Simulation summary

Q: What does GLLB-SC give for Si₂GeO₆ (C222) (-1% biaxial strain in the (001) plane)?
A: The calculated band gap is 8.17 eV.

Q: What does PBE+D3(BJ) give for gray arsenic (R-3m) (+2.4% uniaxial strain along [1-100])?
A: The cell volume per atom is 21.1 Å^3/atom.
Experiment gives unstrained As (R-3m) a volume of 21.53 Å³/atom (diffraction).

Q: What does vdW-DF give for W₂SSeTe₂ (P3m1)?
A: The calculated band gap is 0.48 eV.

Q: What does DFT-PBE give for MgGeN2 (P3m1) (-1% biaxial strain in the (0001) plane)?
A: The energy relative to the unstrained structure is 2.529 meV per atom and the mean in-plane stress σ_∥ (positive = tensile) is -3.118 GPa.

Task: estimate the GW (G₀W₀@LDA) result for ordered Hf₀.₅Zr₀.₅O₂ (P-4m2) (+2.4% uniaxial strain along [001]).
Answer: calculated direct gap E_g,dir 6.266 eV

Q: What does DFT (LDA) give for a sheet of In3Al2GaO6?
A: The calculated band gap is 0.90 eV.

Q: What does PBE0@PBE give for a two-dimensional (2D) nanosheet of SrPbPBr?
A: The calculated direct gap E_g,dir is 2.635 eV.

Q: What does SevenNet-0 (machine-learned potential) give for CoPt₃GeSi₃ (Pm)?
A: The formation energy per atom is -0.62 eV per atom.

Q: What does HSE06@PBE give for MgS₂ (R-3m) (+1.5% shear strain between [0001] and [1-100])?
A: The calculated band gap is 2.08 eV.

Q: What does DFT (LDA) give for FePt₂Ni (P4/mmm)?
A: The density of states within about 0.2 eV of the Fermi energy is 0.968 states/eV per atom, the average Fermi velocity is 3.227 10⁵ m/s, the electron spin polarization in an energy window around E_F is -52.81 % and the highest spin magnetic moment among all atomic sites is 2.970 μ_B.

Task: estimate the DFT-PBEsol result for Nb₂S₅ (P2/m) (at 4 GPa).
Answer: cell volume per atom 22.3 Å^3/atom

Task: estimate the DFT-PBE result for ordered Cd₁.₅Zn₁.₅P₂ (P-42m).
Answer: cell volume per atom 21.5 Å^3/atom

Q: What does BLYP give for rock-salt HfN (Fm-3m)?
A: The formation energy per atom is -1.65 eV per atom.
In experiments on it, the formation enthalpy is -1.91 eV/atom (B1, 298 K).

Q: What does WC give for ordered Ge₀.₁₂₅Sn₀.₈₇₅ (P-43m)?
A: The density of states within about 0.2 eV of the Fermi energy is 0.089 states/eV per atom.

Task: estimate the MACE-MPA-0 (machine-learned potential) result for Sr₂ScNbO₆ (P4/mmm).
Answer: C44 66.41 GPa

Task: estimate the WC result for ordered Si₂.₅Ge₀.₅C₂ (Imm2) (-3% uniaxial strain along [010]).
Answer: density of states within about 0.2 eV of the Fermi energy 0.081 states/eV per atom